crystal; space group; case; theory; remark; result; experiment
titanium(IV) selenide; Pca2₁; -; DFT (PBEsol); doubtful: the gap is so narrow that the bands may be crossed or inverted; computed band gap E_g 0.05 eV; TiSe2 (1T, normal state (1x1x1), P-3m1): band gap = 0.08 eV (300 K, ARPES)
Hg2Zn3S5; Imm2; (100) surface, 3.9 Å film; hybrid DFT (HSE06); -; computed band gap E_g 3.01 eV; -
CeNi2As2; P4/nmm; (100) surface, 4.2 Å film; DFT (PBEsol); -; density of states within about 0.2 eV of the Fermi energy 1.615 states/eV per atom; -
GaSi₂P; I-42d; -; hybrid DFT (HSE06); -; ΔH_f -0.05 eV atom⁻¹; -
Ti₃Sb; Pm-3m; -; PET-OMAD-S (machine-learned potential); -; ΔH_f -0.40 eV atom⁻¹; -
Hf₄SeS; P-6m2; Mo-on-Hf substitution (3-fold site), 1 in 16; MS1; -; density of states within about 0.4 eV of the Fermi energy 0.529 states/eV per atom; -
Mg₅SSe₄; I-4; -; DFT (PBEsol); -; "C33 61.33 GPa; C44 23.35 GPa; maximum zone-centre phonon frequency ω_max of the modelled cell 322.4 cm-1; Hill-averaged Poisson ratio 0.358; longitudinal sound velocity v_l (polycrystalline) 4.801 km s⁻¹; transverse wave speed c_T in a polycrystalline solid 2.256 km s⁻¹"; -
Fe₂PdAl₂B₂ (100) surface; Cmmm; 7.2 Å film; DFT (r2SCAN); -; specific surface energy 2.52 J/m2; -
NbRuNiAl; I-4m2; neutral Al-site vacancy, 32-atom cell, from the pure elements; DFT (r2SCAN); -; formation enthalpy 2.72 eV; -
BaGa2O4; Ama2; -; hybrid DFT (HSE06); -; "computed width of the largest electronic gap close to E_F 4.827 eV; computed electronic gap between occupied and empty levels 4.827 eV"; -
Ti₃Ru (010) surface; Cmcm; 17.7 Å film; HSE12s; -; density of states within about 0.2 eV of the Fermi energy 0.684 states/eV per atom; -
MnCo₂Al₃; P4/mmm; -; DFT (LDA); -; "density of states within about 0.4 eV of the Fermi energy 0.576 states/eV per atom; degree of spin polarisation around E_F -25.83 %; largest atomic spin magnetic moment 1.807 Bohr magnetons"; -